Computed values

Compound, Symmetry, Case, Functional, Remark, Top optical phonon [cm-1], experimental value
Pb₂GeSn, Pmm2, at 3 GPa, PBEsol, without LO-TO splitting, 214, -
ScHBrI, R3m, -, HSE06+D3(BJ), without LO-TO splitting, 999, -
selenium, P3₂21, -, rVV10, doubtful: it relaxed to a cell whose proportions differ from the given one's by over 8%; without LO-TO splitting, 249, "Se (trigonal, P3121): highest zone-centre phonon = 237 cm⁻¹ (A1 mode, Raman scattering)"
MgZr3N, Pmmm, -3.6% uniaxial strain along [100], PBEsol, without LO-TO splitting, 614, -
Ti3AlC, Pm-3m, "+2.25% uniaxial strain along [110], other dimensions held", SevenNet-l3i5 (machine-learned potential), without LO-TO splitting, 585, -
NaLiIn2Te4, I-4, -, PBEsol, without LO-TO splitting, 276, -
In₂B₂AsP₃, Pm, -, PBEsol, without LO-TO splitting, 693, -
Li₅PS, P4/mmm, -0.8% uniaxial strain along [001], r2SCAN, without LO-TO splitting, 493, -
TiCrC₂, R3m, on the lattice of TiMoC2, HSE06, without LO-TO splitting, 625, -
VW, Fd-3m, -, PET-OMAD-S (machine-learned potential), without LO-TO splitting, 288, -
TiPdAl₅, P4/mmm, -, PBEsol, without LO-TO splitting, 346, -
Cu3Au-type MnNi₃, -, "+2% uniaxial strain along [001], other dimensions held", PBEsol, without LO-TO splitting, 291, -
AgCdAlTe₃, Cm, -, PET-OMat-S+D3(BJ) (machine-learned potential), without LO-TO splitting, 331, -
Lu₂Zn₂AsSbO₂, P4mm, -, PBEsol, without LO-TO splitting, 501, -
VIr₂Zn, P4/mmm, -1% biaxial strain in the (001) plane, r2SCAN, without LO-TO splitting, 297, -
Pt3ZnO6, Cmmm, -, PBEsol, without LO-TO splitting, 732, -
Cu3N, Pm-3m, -1.5% uniaxial strain along [111], r2SCAN, without LO-TO splitting, 673, "Cu3N (cubic anti-ReO3, Pm-3m): highest zone-centre phonon = 629.1 cm⁻¹ (film, FTIR reflectivity and transmissivity)"
BeSe, P4/nmm, -0.5% uniaxial strain along [100], r²SCAN+D3(BJ), without LO-TO splitting, 622, "BeSe (F-43m): highest zone-centre phonon = 501 cm⁻¹ (film, Raman scattering)"
BeZn₃S₄, P-4m2, -, r2SCAN, without LO-TO splitting, 564, -
Ru2AlCu, R-3m, -, r2SCAN, without LO-TO splitting, 375, -
Mg₂CdZnTe₄, P-42m, -, SevenNet-0 (machine-learned potential), without LO-TO splitting, 251, -
Ti3Ir2NiGa3, P-62m, -, PBEsol, without LO-TO splitting, 314, -
Ba₃ZnO, Pm-3m, -, MACE-MPA-0 (machine-learned potential), without LO-TO splitting, 126, -
InPOTeSe₂, P1, -, r2SCAN, doubtful: two programs disagree under PBEsol; without LO-TO splitting, 994, -